molybdenum disilicide (space group I4/mmm), phosphorus-on-silicon substitution (P_Si) / LAK + defect scattering theory (remark: not checked against measurements; only the initial slope, as a whole at.% may add far less; may not be converged with the cell's size) / isotropic average of the dilute-limit defect resistivity per at.% 20.2 μΩ cm per at.%
CsCl-type IrAl / RPA@PBEsol//rev-vdW-DF2 (remark: not checked against measurements) / formation energy from the elements -1.00 eV atom⁻¹; vs expt.: formation enthalpy = -0.9613 eV/atom (powder, direct synthesis calorimetry)
O_i point defect near the interface of a-HfO2 on a-SiO2, 1.8 Å into the amorphous HfO2 from interface 2, bonded to 4 Hf at charge +2, bonded to 2 Hf + 1 Si at charge -2 / r2SCAN (remark: one site in one model; shallow levels aren't counted; includes a wider rearrangement of the stack; the defect moves or rebonds away from this site; its depth differs with its charge) / stable charge state at the VBM of amorphous HfO2 2 e / thermodynamically stable charge state for E_F at the a-HfO2 CBM -2 e
H2* → 2 H* on F-precovered Mo(321) (10.8 F/nm²), in-plane cell area 1.11 nm² / rev-vdW-DF2 (remark: not checked against measurements) / surface reaction energy ΔE, each adsorbate in its own cell -0.46 eV
P42/nmc ZrO2 containing 6.25 cation% Ga, 6.25 cation% Sc and compensating vacancies on 3.12% of O sites, 0 GPa, Zr28Ga2Sc2O62 quasirandom supercell, single configuration / PBEsol (remark: the same calculation in r2SCAN+rVV10 missed its lab check; the polar phase is strongly distorted) / total energy difference with respect to the polar Pca2_1 polymorph -32.8 meV per formula unit
reaction Al(hfac)Cl2* → AlCl2* + hfac* on Al-terminated θ-CuAl2(001), hfac: hexafluoroacetylacetonate / RPBE//rev-vdW-DF2 (remark: DFT didn't follow the whole path) / activation barrier relative to the adsorbed reactant 0.69 eV / E_TS relative to the gas-phase reactant -0.08 eV
Si(100)-(2×1), with one OH and one H on each dimer, and every OH on the same side of the row, reaction O-H* + SiH3(NiPr2) → O-SiH3* + HNiPr2 (first ligand exchange), 1.18 nm² cell / HSE06-D3(BJ)//r2SCAN+rVV10 with a CCSD(T) cluster correction (remark: not checked against measurements) / initial-state adsorption energy ΔE_ads (negative if energetically favourable) -0.70 eV / E_rxn (non-interacting reactants to non-interacting products) -0.84 eV / reaction energy from isolated reactants to adsorbed products (before desorption) -1.21 eV / energy of desorption of the volatile reaction product 0.37 eV
reaction Ta((CH3)3CN)(N(CH3)2)3* → Ta(CH3C(CH2)(CH3)N)(N(CH3)2)3* + H* on Si-terminated TaSi2(10-12) / RPBE//rev-vdW-DF2 (remark: the reactant is unbound in this method, so this means little) / activation barrier relative to the adsorbed reactant 2.35 eV
amorphous In-Ga-Zn oxide (In:Ga:Zn = 4:2:3), O atom (bonded to 4 In; 3.17 Å from the defect) at an O vacancy holding two H (charge +2; as one H on metal and a hydroxyl; the missing O was bonded to 3 In; nearest metals In at 2.0 Å, In at 2.2 Å, In at 2.2 Å, Ga at 3.0 Å and Zn at 3.1 Å) / LAK on r2SCAN geometries (remark: such values missed their lab check; a learned potential made the glass) / ¹⁷O quadrupolar coupling constant C_Q 2.56 MHz
ZrO2 (space group P42/nmc), C on O's site / DD-RSH-CAM (remark: an unsure finite-size correction) / ε(+6/−2) − E_v 4.11 eV / E_c − ε(+6/−2) 2.56 eV
amorphous In-Ga-Zn oxide (In:Ga:Zn = 1:1:4), O atom (bonded to 2 In, 1 Ga and 1 Zn; 3.67 Å from the defect) at an O vacancy holding one H (charge +1; as H on metal; the missing O was bonded to 1 In and 3 Zn; nearest metals Zn at 1.7 Å, Zn at 1.9 Å, In at 2.2 Å, Zn at 2.5 Å and Ga at 3.6 Å) / LAK on r2SCAN geometries (remark: such values missed their lab check; a learned potential made the glass) / ¹⁷O quadrupolar coupling constant C_Q -2.93 MHz
ordered Hf0.5Zr0.5O2 (space group Pc), titanium-on-hafnium substitution (Ti_Hf), polar orthorhombic phase, Hf and Zr in alternate (001) planes, charge +1, spin 1/2, about C1 symmetry, nucleus: Hf with 7 O at 2.02 to 2.52 Å, 4.66 Å from the atom with the most spin / r2SCAN on HSE06 geometries (remark: a lower, rearranged state exists) / Voronoi spin population of the atom 0.000 electrons
gaseous SnH2(OMe), name: dihydrido(methoxo)tin / B2GP-PLYP-D3(BJ)//ωB97X-D3(BJ) (remark: not checked against measurements) / IP_vert 8.15 eV / adiabatic ionization energy 7.25 eV / EA (vertical) 1.44 eV / EA_ad 2.15 eV / vertical detachment energy of the anion 2.74 eV
SiO2 (amorphous), one Ne atom, min.-energy site, 1 cell, d(center–nearest atom) = 2.82 Å in pristine glass, min. contact d(Ne···O) = 2.84 Å / PBE0-D3(BJ) on r2SCAN+rVV10 geometries (remark: not checked against measurements; a learned potential made the glass) / E_sol (vs. free gas, < 0 if bound) -0.05 eV
IGZO (space group P2/m), rhodium-on-gallium substitution (Rh_Ga), Ga and Zn ordered in rows, charge +1, spin 1/2, about Cs symmetry, nucleus: Rh with 5 O at 1.86 to 2.05 Å, part of the defect and with the most spin / HSE06 / Voronoi spin population of the atom 0.652 electrons / net s-electron spin within the atom's projector augmented-wave sphere 0.001 electrons / p contribution to the site's PAW-sphere spin magnetisation 0.014 electrons / d-projected spin magnetization within the atom's PAW sphere 0.622 electrons / f-electron spin density integrated over the atomic PAW sphere 0.001 electrons
orthorhombic (Pca2_1) ZrO2(001) ferroelectric capacitor with Ta(110) electrodes at zero bias, 8 cation planes thick, bcc Ta strained to fit the film, abrupt single-domain model, polarization counted from cubic fluorite, planes counted from the interface that the polarization points away from / r2SCAN+rVV10 (remark: not checked against measurements) / g(E_F) for cation layer 1 0.16 per eV per cation / g(E_F) for cation layer 2 0.011 per eV per cation / g(E_F) for cation layer 3 0.00090 per eV per cation / g(E_F) for cation layer 4 9e-05 per eV per cation / g(E_F) for cation layer 5 9e-05 per eV per cation / g(E_F) for cation layer 6 0.0010 per eV per cation
clean Al(110) surface after uptake of 4.4 H atoms/nm², reaction 1/2 H2(g) → H(surface), surface area of 0.90 nm² per cell / r2SCAN+rVV10 (remark: this method missed its lab check; a rebuilt layer, which a real surface needn't reach) / mean energy change of the reaction on going from zero to this coverage 0.00 eV / mean differential reaction energy over the coverage step from 2.2 per nm² to this coverage -0.02 eV
the gas-phase ligand exchange CrO2Cl2 + Zn(C2H5)2 → CrO2(C2H5)Cl + Zn(C2H5)Cl / transition-state theory with Eckart tunneling on PBE0-D3(BJ)//ωB97X-D3(BJ) (remark: not checked against measurements) / log10 rate constant (cm3 molecule-1 s-1, 100 °C, high-P limit) -18.3 / log10 rate constant (cm3 molecule-1 s-1, 200 °C, high-P limit) -17.8 / log10 rate constant (cm3 molecule-1 s-1, 300 °C, high-P limit) -17.4 / log10 rate constant (cm3 molecule-1 s-1, 400 °C, high-P limit) -17.1
gas-phase dissociative ionization e⁻ + GeCl2(OMe) → GeCl(OMe) + Cl⁺ + 2 e⁻ / B2GP-PLYP-D3(BJ)//ωB97X-D3(BJ) (remark: not checked against measurements) / thermodynamic threshold (T = 0 K) 14.69 eV
bare W(110) substrate, ordered monolayer of the alkyne C6H10 (R-C≡CH → RCC* + ½ H2, R = butyl), 3.54 molecules/nm², 1 per cell / optB88-vdW on rev-vdW-DF2 geometries (remark: not checked against measurements) / monolayer formation energy per molecule from the uncoated substrate and the vapor (negative values favorable) -3.99 eV
p(2×2)-O/Ir(111) (0.25 ML, fcc hollow), S atom (in F2S; bonded to 2 F, and to O and Ir of the surface) of reacted SF4 (split into F2OS (with O from the slab, on Ir) and 2 × F (on Ir)), adsorbate coverage of 0.98 per nm² / r2SCAN+rVV10 (remark: other products may be lower) / shortest S–F bond length 1.55 angstrom / maximum S–F bond length 1.58 angstrom / S–O bond length to the surface 1.43 angstrom / S–Ir bond length to the surface 2.19 angstrom / height above the topmost non-hydrogen atom of the adsorbate-free surface 1.1 angstrom
AlH2Br(ads) → AlHBr(ads) + H(ads) on Al3Sc(111) with mixed Al/Sc termination / rev-vdW-DF2 (remark: this method puts whole depositions too far uphill) / surface reaction energy ΔE, each adsorbate in its own cell -0.48 eV
fluorinated bixbyite In2O3(111) slab with 3.4 F_bridge per nm² plus 4.5 adsorbed HF per nm², reaction HF(g) → HF(surface, split or whole), surface area of 1.78 nm² per cell / r2SCAN+rVV10 (remark: not checked against measurements; a rebuilt layer, which a real surface needn't reach) / mean energy change of the reaction on going from zero to this coverage -1.39 eV / mean differential reaction energy over the coverage step from 3.4 per nm² to this coverage -1.36 eV
excess Cu atom in non-crystalline Ta3N5, q = +1 e, Fermi level in mid-gap, arithmetic mean over the global-minimum sites of the cells / r2SCAN+rVV10 on r2SCAN geometries (remark: not checked against measurements; a learned potential made the glass) / E_sol (ref. bulk Cu) -0.64 eV / solution energy referenced to the isolated Cu atom -4.78 eV